Crystal, Space group, Functional, R2SCAN gap without the coupling [eV], expt.
ZrTeS₄, C2/m, r²SCAN, 1.09, -
Na₂BiScO₄ (sodium bismuth scandium oxide), P2/m, r²SCAN, 2.58, -
Ba₂MgB₆O₁₂, R-3, r²SCAN, 6.10, "optical gap 6.97 eV (single crystal, UV transmission cut-off)"
Cs₃Tl(SeO₃)₂, P-3m1, r²SCAN, 3.31, -
Rb2SnBr2Cl2, I4/mmm, r²SCAN, 1.56, -
BaNiH₆ (barium nickel hydride), R-3m, r²SCAN, 2.63, -
KTlTiO₃ (potassium thallium titanium oxide), C2/c, r²SCAN, 3.15, -
Cs₇NaSi₈ (cesium sodium silicide), Pa-3, r²SCAN, 1.90, -
RbPbInCl₆ (rubidium lead indium chloride), P-31c, r²SCAN, 4.04, -
Ca₃SF₃, R-3, r²SCAN, 1.38, -
Ca₃SbN, P6₃/mmc, r²SCAN, 1.00, -
BaAu₂SnS₄ (barium gold tin sulfide), I222, r²SCAN, 1.04, -